Calculations on monoclinic COSSi2 (Cc) (-0.8% [010] uniaxial strain) with SevenNet-l3i5+D3(BJ) (machine-learned potential) yield an atomic volume of 16 Å^3/atom.

With DFT (LDA), we obtain for monoclinic Nb3P4Ta (C2) (-1% [100] uniaxial strain) an atomic volume of 15 Å^3/atom.

Calculations on monoclinic CdMgO8W2 (P2) with DFT-PBEsol yield an atomic volume of 12 Å^3/atom.

With DFT-PBEsol, we obtain for NaMoSO (R3m) (-1% biaxial strain in the (0001) plane) an atomic volume of 13 Å^3/atom.

With SevenNet-l3i5 (machine-learned potential), we obtain for orthorhombic O5Sn2Zn (Cmcm) an atomic volume of 14 Å^3/atom.

With PET-MAD-S 1.6 (machine-learned potential), we obtain for anti-CdI2-type OTi2 an atomic volume of 12 Å^3/atom.

With PET-OMat-S (machine-learned potential), we obtain for rhombohedral Cd4NaP3 (R-3m) an atomic volume of 24 Å^3/atom.

Calculations on rhombohedral InScSe2Te (R3m) with PBE+D3(BJ) yield an atomic volume of 26 Å^3/atom.

With DFT-PBEsol, we obtain for Hf3TiO8 (P-4m2) an atomic volume of 11 Å^3/atom.

With SevenNet-l3i5 (machine-learned potential), we obtain for triclinic Al2O5Sn (P-1) (+0.8% equibiaxial strain in (001)) an atomic volume of 11 Å^3/atom.

With PBE+D3(BJ), we obtain for monoclinic S3Sb2 (C2/m) an atomic volume of 24 Å^3/atom. In the lab, S3Sb2 (Pnma) shows a volume of 24.38 Å³/atom (293 K, diffraction).

With DFT-PBEsol, we obtain for tetragonal INaSiSr2 (P4mm) an atomic volume of 42 Å^3/atom.

Calculations on rosiaite-type CaO6Sb2 with DFT-PBE yield an atomic volume of 14 Å^3/atom. When CaO6Sb2 (P-31m) is measured, the volume is 13.27 Å³/atom (294 K, diffraction).

Calculations on rock-salt ZrN (Fm-3m) with DFT (LDA) yield an atomic volume of 11 Å^3/atom. In the lab, it shows a volume of 11.99 Å³/atom (diffraction).

With DFT (r2SCAN), we obtain for B20 CoSi an atomic volume of 11 Å^3/atom.

With DFT (r2SCAN), we obtain for monoclinic C5GeSi4 (Cm) (+1.5% equibiaxial strain in (100)) an atomic volume of 11 Å^3/atom.

Calculations on NaNbS2 (P63/mmc) with DFT-PBEsol yield an atomic volume of 17 Å^3/atom. Measurements on NaNbS2 (P63/mmc) find a volume of 17.81 Å³/atom (diffraction).

With DFT (LDA), we obtain for trigonal HgPbSe2 (P3m1) an atomic volume of 32 Å^3/atom.

Calculations on cubic Pt (Fm-3m) (15 GPa) with rSCAN yield an atomic volume of 15 Å^3/atom. Experimentally, Pt (Fm-3m) at ambient pressure has a volume of 15.08 Å³/atom (diffraction).

Calculations on trigonal Al3As2Sb (P3m1) with r²SCAN+D3(BJ) yield an atomic volume of 25 Å^3/atom.

With DFT (r2SCAN), we obtain for monoclinic AsGe2P3Zn2 (C2) (1.5 GPa) an atomic volume of 20 Å^3/atom.

Calculations on O2Ti(B) (C2/m) (+2.4% [010] uniaxial strain) with DFT (LDA) yield an atomic volume of 12 Å^3/atom. As measured, unstrained TiO2 (P42/mnm) has a volume of 10.38 Å³/atom (diffraction).

With DFT-PBE, we obtain for fcc Co an atomic volume of 11 Å^3/atom. Experimentally, it has a volume of 11.13 Å³/atom (291 K, diffraction).

Calculations on monoclinic CrHfMo2 (P2/m) with DFT-PBE yield an atomic volume of 16 Å^3/atom.

With DFT-PBEsol, we obtain for monoclinic Si4TiZr (C2/m) (-0.5% equibiaxial strain in (010)) an atomic volume of 15 Å^3/atom.

Calculations on TiC (P63/mmc) with GFN1-xTB (tight binding) yield an atomic volume of 12 Å^3/atom. Experimentally, TiC (Fm-3m) has a volume of 10.13 Å³/atom (diffraction).

With PET-OMat-S (machine-learned potential), we obtain for rhombohedral Al4C2Ge (R3m) (8 GPa) an atomic volume of 13 Å^3/atom.

With PET-OMat-S (machine-learned potential), we obtain for hexagonal GeInNi4 (P-6m2) an atomic volume of 13 Å^3/atom.

With DFT (r2SCAN), we obtain for cubic Co4NbTi (F-43m) (remark: doubtful) an atomic volume of 13 Å^3/atom.

With GFN1-xTB (tight binding), we obtain for B3 AlP an atomic volume of 22 Å^3/atom.

Calculations on trigonal Ge2PbSi (P3m1) with DFT-PBEsol yield an atomic volume of 26 Å^3/atom.

Calculations on cubic Al3Rh (Pm-3m) with PET-OMat-S (machine-learned potential) yield an atomic volume of 15 Å^3/atom.